Computed values

Experiment gives bulk SnS2 (CdI2 type, P-3m1) a smallest direct gap of 2.88 eV (single crystal, forbidden direct transitions, optical absorption). Within PBEsol+D3, a sheet of 4H-SnS2 (P63mc) (2 layers) is found to have a calculated direct gap Eg,dir of 1.533 eV. GaB2As3 (Imm2) was studied in DFT (r2SCAN), where its calculated direct gap Eg,dir equals 1.130 eV. Measurements on bulk SrCl2 (Fm-3m) find a band gap of 7.5 eV (Cl K and L2). The (1 1 0) face of fluorite-type SrCl2 (Fm-3m) (7.3 Å film) was studied in HSE06@PBE, where its calculated direct gap Eg,dir equals 5.586 eV. Within hybrid DFT (HSE06), Pb3S2Se (P-3m1) is found to have a calculated direct gap Eg,dir of 0.679 eV. Experiment gives bulk PbWO4 (scheelite, I41/a) a band gap of 3.9 eV. Within DFT-PBE, the (001) surface of scheelite-type PbWO4 (I41/a) (6.1 Å film) is found to have a calculated direct gap Eg,dir of 3.717 eV. ordered Sb2S1.5Te1.5 (Cm) was studied in PBE+D3(BJ), where its calculated direct gap Eg,dir equals 0.581 eV. Within PBE+rVV10L, a freestanding sheet of WSeTe (P63mc) (3 layers) is found to have a calculated direct gap Eg,dir of 0.397 eV. A sheet of LiOH (P4/nmm) (1 layer) was studied in DFT-PBE (remark: doubtful), where its calculated direct gap Eg,dir equals 5.141 eV. The (11-20) face of BeGePAs (R3m) (9.4 Å film) was studied in BLYP (remark: doubtful: the gap is so narrow that the bands may be crossed or inverted), where its calculated direct gap Eg,dir equals 0.177 eV. The (11-20) surface of CsLuS2 (R-3m) (5.9 Å film) was studied in HSE06@PBE, where its calculated direct gap Eg,dir equals 2.887 eV. Within rSCAN, the (010) surface of HfSiO4 (Cmmm) (6.6 Å film) is found to have a calculated direct gap Eg,dir of 2.684 eV. The (11-20) surface of AlGaN2 (P3m1) (7.9 Å film) was studied in DFT-PBE, where its calculated direct gap Eg,dir equals 2.197 eV. Within DFT (LDA), the (1 0 0) face of ordered In0.2Ga0.4Al0.4P (Imm2) (7.8 Å film) is found to have a calculated direct gap Eg,dir of 1.489 eV. As measured, bulk CdCl2 (R-3m) has a band gap of 6.4 eV (single crystal, near-normal-incidence reflectance). Within r2SCAN+D3(BJ), a sheet of CdCl2 (R-3m) (3 layers) is found to have a calculated direct gap Eg,dir of 4.291 eV. Within DFT-PBE, a (100) surface slab of HfO2 (about 10 Å thick, with S for the outermost O) is found to have a calculated direct gap Eg,dir of 1.568 eV. The (0 1 0) face of ordered In0.6Ga0.2Al0.2P (Imm2) (4.0 Å film) was studied in DFT (r2SCAN), where its calculated direct gap Eg,dir equals 1.949 eV. In the lab, bulk CuGaSe2 (chalcopyrite, I-42d) shows a band gap of 1.73 eV (low temperature). The (110) surface of chalcopyrite CuGaSe2 (I-42d) (3.9 Å film) was studied in GLLB-SC, where its calculated direct gap Eg,dir equals 3.404 eV. The (1 0 0) face of ordered Sn0.5Si0.5O2 (Pmn21) (5.9 Å film) was studied in DFT-PBE, where its calculated direct gap Eg,dir equals 1.363 eV. The (1 0 0) face of Ag2HgSiTe4 (I-42m) (15.7 Å film) was studied in DFT-PBEsol, where its calculated direct gap Eg,dir equals 0.703 eV. Within GLLB-SC, the (1 1 0) face of ordered Sn0.25Si0.25Ge0.5 (I-42d) (6.3 Å film, hydrogen-capped) is found to have a calculated direct gap Eg,dir of 2.134 eV. Within hybrid DFT (HSE06), ordered Mg0.25Cd0.75O (Amm2) is found to have a calculated direct gap Eg,dir of 1.710 eV. NaReO4 (I41/a) was studied in optB88-vdW, where its calculated direct gap Eg,dir equals 3.569 eV. ordered In0.4Ga0.6P0.2As0.8 (R3m) was studied in HSE06+D3(BJ), where its calculated direct gap Eg,dir equals 0.799 eV. Within r2SCAN+D3(BJ), the (010) surface of GeSn2N4 (P21/m) (6.6 Å film) is found to have a calculated direct gap Eg,dir of 0.723 eV. In the lab, bulk InGaZnO4 (R-3m) shows a band gap of 3.27 eV (powder, optical gap). Within DFT-PBEsol, the (11-20) face of InGaZnO4 (R3m) (5.0 Å film) (remark: doubtful: the cells may differ in a second way, such as a distortion that only some of them made, so their differences needn't come from the stated change) is found to have a calculated direct gap Eg,dir of 1.174 eV. Experiment gives Bi2Se3 (R-3m) a band gap of 0.27 eV (tetradymite, 298 K). rhombohedral Bi2Se3 was studied in PBE0@PBE, where its calculated direct gap Eg,dir equals 1.264 eV. The (11-20) surface of PbCdSeTe (R3m) (6.4 Å film) was studied in DFT (LDA), where its calculated direct gap Eg,dir equals 1.687 eV. Within HSE06@PBE, Hf2ZrS6 (C2/m) is found to have a calculated direct gap Eg,dir of 1.922 eV. Within rVV10, a freestanding sheet of Bi3Sb3Se4Te5 (Cm) (2 layers) is found to have a calculated direct gap Eg,dir of 0.440 eV. Within DFT (r2SCAN), AlNbO4 (Pbcn) is found to have a calculated direct gap Eg,dir of 3.311 eV. Within optB88-vdW, the (11-20) face of ordered CdSe0.5Te0.5 (R3m) (6.8 Å film) is found to have a calculated direct gap Eg,dir of 1.485 eV. Within hybrid DFT (HSE06), the (11-20) face of ordered AlP0.5As0.5 (P3m1) (7.9 Å film) is found to have a calculated direct gap Eg,dir of 2.514 eV.